According to HSE, Zn₃CdO₂S₂ [C2] has a theoretical smallest direct gap of 2.128 eV. At the r²SCANh level, scheelite-type CaMoO₄ (under biaxial strain of -0.5% in the (110) plane) shows a theoretical smallest direct gap of 4.800 eV. Experimentally, unstrained CaMoO4 (I41/a) has a band gap of 3.87 eV (powder, optical band gap). According to DD-RSH-CAM, Mg₄Zn₄S₇Se [P3m1] has a theoretical smallest direct gap of 3.922 eV. At the LDA level, 1T-HfSe₂ [P3̄m1] (under biaxial strain of -1.2% in the (0001) plane) shows a theoretical smallest direct gap of 1.522 eV. Experimentally, unstrained HfSe2 (1T, P-3m1) has a smallest direct gap of 2.02 eV (reflectivity). At the HSE level, indium aluminum phosphide (In₃Al₄P₇) [R3m] (constrained to the In₃Al₄As₇ lattice) shows a theoretical smallest direct gap of 1.848 eV. At the HSE level, InAl2PAs2 [I-4m2] (at 3 GPa) shows a theoretical smallest direct gap of 2.109 eV. According to vdW-DF3-opt1, KCs₄CuO₂Se [P4/mmm] has a theoretical smallest direct gap of 0.760 eV. According to HSE, magnesium cadmium mercury selenide (MgCd₂HgSe₄) [I4̄2m] has a theoretical smallest direct gap of 1.585 eV. At the HSE level, BeS [P42/mnm] shows a theoretical smallest direct gap of 4.964 eV. According to HSE, Cs2NaIrCl6 [P-3m1] has a theoretical smallest direct gap of 3.684 eV. According to rVV10, In₂Sb₂S₃Se₃ [R3m] (under biaxial strain of -1% in the (0001) plane) has a theoretical smallest direct gap of 0.921 eV. At the HSE level, potassium gold antimonide (K₅AuSb₂) [R3̄m] shows a theoretical smallest direct gap of 1.587 eV. According to HSE, rhombohedral silver fulminate (AgNCO) (pressure: 8 GPa) has a theoretical smallest direct gap of 4.382 eV. At the HSE level, CsKBrI [R3m] shows a theoretical smallest direct gap of 4.782 eV. According to HSE, Li₃MoO₃F₃ [R3] (under biaxial strain of +1% in the (0001) plane) has a theoretical smallest direct gap of 5.729 eV. According to TPSSh, magnesium zinc oxide (MgZnO₂) [P6₃mc] (pressure: 3 GPa) has a theoretical smallest direct gap of 2.727 eV. Measurements on MgZnO2 (alloy, P63mc) find a band gap of 4.5 eV (film). According to r²SCAN, LuSbS4 [C2/c] has a theoretical smallest direct gap of 0.673 eV. At the GGA-PBEsol level, HfTi₂GeO₈ [Cmmm] shows a theoretical smallest direct gap of 1.800 eV. According to DD-r²SCANH, Li2BaSnO4 [I-42m] (on the lattice of Li2BaGeO4) has a theoretical smallest direct gap of 5.777 eV. At the HSE level, AcBr₂I [Cmcm] (+1% [010] uniaxial strain) shows a theoretical smallest direct gap of 3.981 eV. According to revM06, rubidium cadmium hydride (Rb₃CdH₅) [I4/mcm] (under biaxial strain of +0.8% in the (001) plane) has a theoretical smallest direct gap of 5.732 eV. At the SCAN level, Au₂BrI [P4̄2₁m] (pressure: 0.5 GPa) shows a theoretical smallest direct gap of 1.702 eV. According to LDA, Cd₅S₄Te [I4̄] has a theoretical smallest direct gap of 0.641 eV. Experiment gives CdS0.8Te0.2 (alloy, wurtzite, P63mc) an optical gap of 2.0 eV (film, direct allowed transition, optical transmission). At the GLLB-SC level, beryllium zinc oxide (BeZnO₂) [I4̄2d] shows a theoretical smallest direct gap of 4.941 eV.